According to r²SCAN+D3(BJ), SnSSe in P-3m1 (-2.4% biaxial strain in the (0001) plane) has a computed energy gap of 1.03 eV. In experiments on SnSSe (alloy, P-3m1), the band gap is 1.59 eV (nanostructure, diffuse reflectance).
At the HSE06 level, pyrochlore Lu2Ti2O7 in Fd-3m (-2% biaxial strain in the (001) plane) shows a computed minimum direct band gap of 3.992 eV.
At the WC level, orthorhombic Al4Cu in No. 68 (at p = 10 GPa) shows a DOS within ~0.2 eV of EF of 0.305 states/eV per atom.
According to MACE-MPA-0 (machine-learned potential), orthorhombic MnCoCS in No. 31 (remark: doubtful: it relaxed to a cell whose proportions differ from the given one's by over 8%; without LO-TO splitting) has a highest phonon wavenumber at q = 0 (without LO–TO splitting) of 452 cm^-1.
According to rSCAN, In2GaAl2Sb5 in Cm has an electron band mass of 0.05 m0.
According to PBE, cubic Al4PN3 in No. 215 has a V/N of 12.9 Å³ per atom.
According to r²SCAN+D3(BJ), trigonal ReMo3S5Se3 in No. 156 has a formation enthalpy of -0.77 eV atom⁻¹.
At the rev-vdW-DF2 level, hexagonal In2PBr in No. 187 (at p = 1 GPa) shows a unit-cell edge length a of 4.143 Å, a length of lattice vector c of 18.00 Å, a theoretical density of 4.228 g/cm³, a mean nearest-neighbour (NN) spacing of 2.713 Å and an average Br-site bond length (3 nearest neighbors) of 2.951 Å.
At the GW (G0W0@PBE) level, rutile-type CaBr2 in P42/mnm shows a computed energy gap of 6.79 eV.
According to PBEsol, monoclinic HfZrO4 (hafnium zirconate) in No. 4 (-3.6% biaxial strain in (001), no Poisson relaxation) (remark: doubtful) has a directionally averaged hole effective mass (harmonic mean) of 2.381 m0 and an E_strain of 54.71 meV/atom.
According to LDA, tetragonal ScCdRbN2 in No. 115 has a directionally averaged hole effective mass (harmonic mean) of 1.424 m0, an arithmetic mean of the Voigt and Reuss shear moduli of 19.70 GPa, a modulus of elasticity (Hill average) of 52.94 GPa, an elastic stiffness constant C11 of 123.4 GPa and an elastic stiffness constant C12 of 67.68 GPa.
At the r2SCAN level, orthorhombic Pd2PbO3 in No. 65 (at p = 12 GPa) shows a maximum first-shell Pb–neighbour separation r_max of 2.576 Å and a relative volume variation of -12.18 %.
At the r2SCAN level, WMo3N4 in P-3m1 (-2.25% uniaxial strain along [0001], other dimensions held) (remark: doubtful) shows an E_strain of 13.41 meV/atom.
According to r2SCAN, B2 CoFe in Pm-3m has a magnetic moment of 2.38 Bohr magnetons per atom. In the lab, CoFe (Pm-3m) shows a saturation moment per atom of 2.35 μB (CuZn type, 0 K, ordered state).
According to PBE0@PBE, trigonal Al3InN4 in No. 156 has a computed energy gap of 3.00 eV.
According to vdW-DF-cx, monoclinic Ni3IrSiGe3 in No. 6 (remark: doubtful: it includes the strain energy of another functional's geometry) has a formation enthalpy of -0.35 eV atom⁻¹.
According to r²SCAN+D3(BJ), trigonal Ti2ZrHfSe8 in No. 156 has a unit-cell edge length a of 3.663 Å, a length of lattice vector c of 24.34 Å, a theoretical density of 5.855 g/cm³, a mean nearest-neighbour (NN) spacing of 2.615 Å, a minimum distance from Ti to its nearest neighbors of 2.575 Å and a maximum first-shell Ti–neighbour separation r_max of 2.575 Å.
According to PBEsol, hexagonal Ga2InTl3C3 in No. 189 has a V/N of 18.7 Å³ per atom.
According to MACE-MPA-0 (machine-learned potential), Mg2VO4 in Fd-3m has an incompressibility of 156 GPa.
According to PBEsol, NaLiAs2Se4 in Cm (+1% uniaxial strain along [010]) has a directionally averaged hole effective mass (harmonic mean) of 0.444 m0, an E_strain of 0.579 meV/atom and a stress along the uniaxial loading direction (positive for tension) of 0.916 GPa.
At the PET-OMat-S (machine-learned potential) level, In4ScSbAs5N in P3m1 shows an elastic stiffness constant C44 of 13.34 GPa.
According to PBEsol, monoclinic GaInSe3 in No. 12 has a d_avg (Se site to first-shell neighbours) of 2.892 Å.
At the r2SCAN level, hexagonal HfN (hafnium mononitride) in No. 194 (remark: without LO-TO splitting) shows a highest phonon wavenumber at q = 0 (without LO–TO splitting) of 656 cm^-1.
According to r2SCAN, GaAlP2 in P3m1 has a directionally averaged hole effective mass (harmonic mean) of 0.344 m0.
At the PBEsol level, rhombohedral Al2AsSb in No. 160 shows a directionally averaged hole effective mass (harmonic mean) of 0.191 m0, an arithmetic mean of the Voigt and Reuss shear moduli of 32.86 GPa, a modulus of elasticity (Hill average) of 83.52 GPa, an elastic stiffness constant C11 of 109.4 GPa and an elastic stiffness constant C12 of 37.86 GPa.
At the LDA level, orthorhombic PdPtFe2 in No. 25 (alternating spin-up and spin-down (010) planes) shows a computed energy gap of 0.00 eV.
According to GW (G0W0@PBE), wurtzite aluminium phosphide has a computed minimum direct band gap of 3.295 eV. When AlP (F-43m) is measured, the smallest direct gap is 3.62 eV (experimental value from Madelung's handbook).
At the PW91 level, RbLaCuO3 in Imm2 shows a DOS within ~0.2 eV of EF of 0.169 states/eV per atom.
At the PBEsol level, a 2D sheet of MoSSe (biaxial in-plane strain ε = +1%) shows a computed energy gap of 1.55 eV.
At the MACE-MPA-0 (machine-learned potential) level, trigonal PdCo5 in No. 164 shows a V/N of 11.8 Å³ per atom.
At the PBEsol level, tetragonal Cu4KSe3 in No. 123 (at the lattice parameters of KCu4S3) shows a DOS within ~0.2 eV of EF of 0.320 states/eV per atom.
According to EAM (force field), cubic Ni7Cu in No. 225 has an incompressibility of 175 GPa.